DFT results

triclinic H12CuPbN2O6 (space group No. 2)
functional: rev-vdW-DF2
magnetic moment: 0.05 Bohr magnetons per atom

RuMnO4 (space group Cmmm)
functional: rSCAN
remark: doubtful
magnetic moment: 0.18 Bohr magnetons per atom

orthorhombic PtNi5 (space group No. 47)
functional: r2SCAN
magnetic moment: 0.70 Bohr magnetons per atom

Fe9PtPd2 (space group Cmmm), +1.8% shear strain between [100] and [010]
functional: PBEsol
magnetic moment: 2.06 Bohr magnetons per atom

ThCr2Si2-type LaCo2P2 (space group No. 139), magnetic moments reversed on every other (001) plane
functional: PBEsol
remark: doubtful
magnetic moment: 0.00 Bohr magnetons per atom
observed: LaCo2P2 (I4/mmm): net moment = 0.184 μB/atom (at 2 K, from Arrott plots of the magnetisation, on a single crystal)

tetragonal Na4IrO4 (space group No. 87), uniaxial strain ∥ [110]: -1.2%
functional: PBE
magnetic moment: 0.33 Bohr magnetons per atom

cubic Co (space group No. 225)
functional: PBEsol
magnetic moment: 1.58 Bohr magnetons per atom
observed: net moment = 1.75 μB/atom (extrapolated to 0 K, by extrapolation from cubic alloys)

TaVN2 (space group P4/mmm)
functional: r2SCAN
magnetic moment: 0.52 Bohr magnetons per atom